Formula	Space group	System	Method	Remark	Result	experimental value
Mn(NO3)2	Pa-3	-	DFT-r2SCAN	-	net magnetization 0.0 μB/atom	-
rock-salt NiO(100) slab	-	-	the study of adsorption in HSE06+D4 (starting from r2SCAN's structures)	-	adsorption energy E_ads of OH calculated using HSE06 with the D4 dispersion correction 1.826 eV	-
La3Ni2Si3	Cmcm, No. 63	-	DFT-r2SCAN	-	formation energy per atom -0.7 eV atom⁻¹	-
Ag7CoCr8Zr8S32	Fmm2	-	DFT-r2SCAN	-	K0 79 GPa	-
Pt7Ag4	R-3m	-	DFT-r2SCAN	-	K0 201 GPa	-
Ba2Ta5O9	P4/mmm, No. 123	-	DFT-r2SCAN	-	K0 208 GPa	-
Ba2Gd2O5	P4mm, No. 99	-	DFT-r2SCAN	-	density 6.52 g/cm^3; energy above the lowest-energy combination of other phases 105 meV per atom; atomisation energy per atom 6.14 eV atom⁻¹	-
Ge2As2Se5	P-3m1, No. 164	-	the study of doping limits (r2SCAN+rVV10, against HSE06's band edges)	-	n-type doping limit below the CBM 1.13 eV; p-type Fermi-level pinning energy above the valence-band maximum 0.20 eV	-
Y31RhAg32	Im-3m, No. 229	-	DFT (LDA)	-	formation energy per atom -0.4 eV atom⁻¹	-
Pt4Si	Cmmm	(131) surface, slab: large	RPBE	-	CO adsorption energy (RPBE) -1.66 eV	-
Zr2CdN	P63/mmc, No. 194	ISPIN = 1	DFT-r2SCAN	-	formation energy per atom -1.1 eV atom⁻¹	-
BaLaCuS3	Pnma, No. 62	-	the study of doping limits (r2SCAN, against HSE06's band edges)	-	n-type doping limit below the CBM 0.47 eV; p-type Fermi-level pinning energy above the valence-band maximum 0.05 eV	-
Zr8C3N2	C2/m	-	r2SCAN+rVV10	-	shear modulus G 99 GPa; Young's modulus of elasticity 247 GPa	-
Ho2InSe(111) slab	Cmcm, No. 63	-	DFT-r2SCAN	-	WF 3.5 eV	-
MgZr2N(0001) slab	R-3m, No. 166	-	DFT-r2SCAN	-	adsorption energy E_ads of H at the r2SCAN level -1.51 eV	-
HfTi2AlN(010) slab	Cmcm, No. 63	-	DFT-r2SCAN	on (010), with the saddle 0.97 eV below the gas	DFT-r2SCAN reaction barrier for H2O dissociation starting from the free molecule and clean surface 0.00 eV	-
La4WSi5O18	P1, No. 1	-	DFT-HSE06	-	calculated direct band gap 2.80 eV	-
Sn4Se3S	Pm, No. 6	-	DFT-HSE06	-	net magnetization 0.0 μB/atom	-
YRe2	P63/mmc, No. 194	-	DFT-r2SCAN	-	shear modulus G 53 GPa; Young's modulus of elasticity 147 GPa	-
Sc3MgIr4	Im-3m, No. 229	-	DFT-r2SCAN	-	density 11.99 g/cm^3; energy above the lowest-energy combination of other phases -1 meV per atom; atomisation energy per atom 6.25 eV atom⁻¹; Fermi-level density of states 0.32 per eV per atom	-
Ba2Pd12Ge7	P-6, No. 174	-	DFT-r2SCAN	-	density 9.25 g/cm^3; energy above the lowest-energy combination of other phases 46 meV per atom; atomisation energy per atom 4.41 eV atom⁻¹; Fermi-level density of states 0.50 per eV per atom	-
Hf5Sn2C3	R-3m	-	DFT-r2SCAN	-	formation energy per atom -0.9 eV atom⁻¹	-
ZrSiO4	I41/amd	-	r2SCAN+rVV10	-	formation energy per atom -3.5 eV atom⁻¹	formation enthalpy -2035 kJ/mol (powder, 298 K, oxide melt solution calorimetry)
KCdI3	C2/c, No. 15	-	DFT-HSE06	-	V/N 49 Å³/atom	-
La3NS3(100) slab	Pnma, No. 62	-	r2SCAN+D4	-	valence band maximum below the vacuum level 4.9 eV	-
Co3Ge2	R-3m, No. 166	-	DFT-r2SCAN	-	largest atomic magnetic moment 1.14 μ_B; μ_0M_s 0.00 T; absolute value of the spin polarization at EF 0.00 %; magnetic energy difference ΔE = E_other − EFM (lowest-energy other order) -28 meV per magnetic atom	-
Y3IrO6	R-3, No. 148	-	DFT-HSE06	-	calculated direct band gap 3.85 eV	-
Sr2CuO4	I4/mmm, No. 139	-	r2SCAN+rVV10	-	formation energy per atom -2.1 eV atom⁻¹	-
stannite-type Cu2HgSnSe4	-	hydrogen interstitial	the study of a defect in HSE06 (with r2SCAN's lattice and size correction)	-	HSE06 formation energy of H_i⁺ at the VBM (H2 gas reference) 1.05 eV	-
Ca3TiO5	I4/mcm, No. 140	-	r2SCAN+rVV10	-	K0 95 GPa	-
Mg5Pd2(0001) slab	P63/mmc, No. 194	-	DFT-r2SCAN	-	γ_surf 0.9 J m⁻²	-
inverse perovskite Sr3PbO(210) slab	-	-	r2SCAN+rVV10	-	WF 2.8 eV	-